Calculated properties

crystal, symmetry, system, functional, remark, result, experiment
ordered WGe₀.₅Si₁.₅, Amm2, -2% uniaxial strain along [100], PBE, "doubtful: the k-mesh, or the interpolation on it, may be too coarse", density of electronic states g(E) within roughly 0.2 eV on either side of the Fermi level 0.136 states/eV per atom, -
SnNiCu₂, Amm2, -1% biaxial strain in the (001) plane, PBE, -, density of electronic states g(E) within roughly 0.2 eV on either side of the Fermi level 0.436 states/eV per atom, -
Hg₂Mg₂OF₆, Pmmn, -, SevenNet-l3i5 (machine-learned potential), -, minimum optical phonon frequency ω_min at the Γ point (imaginary modes negative) -68.22 cm-1, -
ordered Zn₀.₅Hg₀.₅Te, R3m, -, LDA+U, -, minimum optical phonon frequency ω_min at the Γ point (imaginary modes negative) 26.46 cm-1, -
CsCl-type thallium bromide, Pm3̄m, -, PBEsol, -, density 7.878 g/cc; mean nearest-neighbor separation 3.389 Å; cell parameter a 3.913 Å; average Br-site bond length (8 nearest neighbors) 3.389 Å, "density = 7.56 g/cm³ (300 K), a = 3.97 Å (CsCl type, 298 K)"
ZrMg₄Sr, P6̄m2, -, SevenNet-l3i5 (machine-learned potential), -, minimum optical phonon frequency ω_min at the Γ point (imaginary modes negative) 69.18 cm-1, -
ZrSe2, Fm-3m, -, PBEsol, doubtful, density of electronic states g(E) within roughly 0.2 eV on either side of the Fermi level 0.528 states/eV per atom, -
ordered In₀.₂₅Ga₀.₇₅As₀.₅Sb₀.₅, R3m, -, PBE, -, calculated VBM–CBM gap 0.0 eV, -
CsCl-type nickel monoaluminide, -, at 4 GPa, LDA, -, volume 11 Å³ per atom, NiAl (Pm-3m) at ambient pressure: volume = 11.96 Å³/atom (diffraction)
SnGe₂Se₂Te, P3m1, +1.5% uniaxial strain along [11-20], PBE, -, strain energy 1.037 meV/atom; σ_uniaxial (tensile > 0) 0.876 GPa, -
Sc₃BSn, Pm3̄m, on the lattice of Sc3BPb, PBEsol, -, B0 84 GPa, -
potassium tetrachloropalladate(II) (K₂PdCl₄), P4/mmm, +1.5% biaxial strain in the (001) plane, SCAN, -, calculated minimum direct band gap 1.866 eV, "unstrained K2PdCl4 (P4/mmm): optical gap = 1.83 eV (single crystal, 8 K, optical absorption)"
w-boron nitride, P6₃mc, +2% uniaxial strain along [0001], GW (G0W0@LDA), -, calculated VBM–CBM gap 7.0 eV, "unstrained BN (hexagonal, P63/mmc): band gap = 5.96 eV (quasi-direct)"
HfSnI8, P2, -, PBE+D3(BJ), -, density 5.445 g/cc; mean nearest-neighbor separation 2.797 Å; cell parameter a 7.041 Å; lattice parameter b 8.358 Å; c 7.139 Å; lattice angle β of the conventional cell 107.7 deg, -
ordered Ta₀.₂Nb₀.₈C, P6̄m2, -, PBE, -, volume 12 Å³ per atom, -
GaSbTe3, -, "sheet, on the lattice of InSbTe3", AM05, doubtful, ionisation energy 4.8 eV, -
wurtzite zinc telluride, P6₃mc, -, PBEsol, doubtful, mean clamped-ion dielectric constant 8.797, "ZnTe (sphalerite, F-43m): electronic permittivity = 7.28"
NbW3Se8, P-6m2, +1% biaxial strain in the (0001) plane, rVV10, -, density of electronic states g(E) within roughly 0.4 eV on either side of the Fermi level 0.248 states/eV per atom; strain energy 2.649 meV/atom; average in-plane stress (tensile positive) 1.905 GPa, -
HfZrPt4, F-43m, -, PET-OMat-S (machine-learned potential), -, volume 18 Å³ per atom, -
Ga₃P₂As, P3m1, on the lattice of Al3P2As, GW (G0W0@PBE), -, calculated VBM–CBM gap 1.8 eV, -
Co₄YLaP₄, C2/m, "+2% biaxial strain in the (001) plane, other dimensions held", PBE, -, mean nearest-neighbor separation 2.409 Å; shortest center-to-vertex distance in the Co coordination polyhedron 2.220 Å; longest Co bond length in the first coordination shell 2.296 Å, -
Ni₃Mo, Pmmn, -, PBEsol, -, density of electronic states g(E) within roughly 0.2 eV on either side of the Fermi level 0.791 states/eV per atom, -
CsRbSn2Br6, P4/mmm, -, vdW-DF-cx, doubtful: it includes the strain energy of another functional's geometry, enthalpy of formation -1.5 eV/atom, -
Ge₂Sb₂S₅, -, sheet, LDA, -, EA 4.9 eV, -
AlCuAgPt, Pmmm, -1% biaxial strain in the (001) plane, PBEsol, -, calculated VBM–CBM gap 0.0 eV, -
SrCu3Ru4O12, Im-3, -, vdW-DF-C09, doubtful, volume 10 Å³ per atom, -
WHfLi₂O₆, R3, -, PBE, -, enthalpy of formation -2.6 eV/atom, -
WFe₆Ba₄O₁₆, C2, -, PBE+U, -, magnetization M 0.0 μB/atom, -
VNbO₄, Pmn2₁, +1.5% uniaxial strain along [010], PET-OMat-S (machine-learned potential), -, volume 12 Å³ per atom, -
TaScBa₂O₆, P4/mmm, -, SevenNet-l3i5 (machine-learned potential), -, elastic stiffness coefficient c44 82.80 GPa, -
Ti₂ZrPb₃O₉, P4mm, -, PBE, -, B0 59 GPa, -
Sr2MnN2F2, I4/mmm, at 10 GPa, PBEsol, -, cell parameter a 3.629 Å; c 13.49 Å; density 5.536 g/cc; mean nearest-neighbor separation 2.158 Å; average Mn-site bond length (6 nearest neighbors) 2.057 Å, -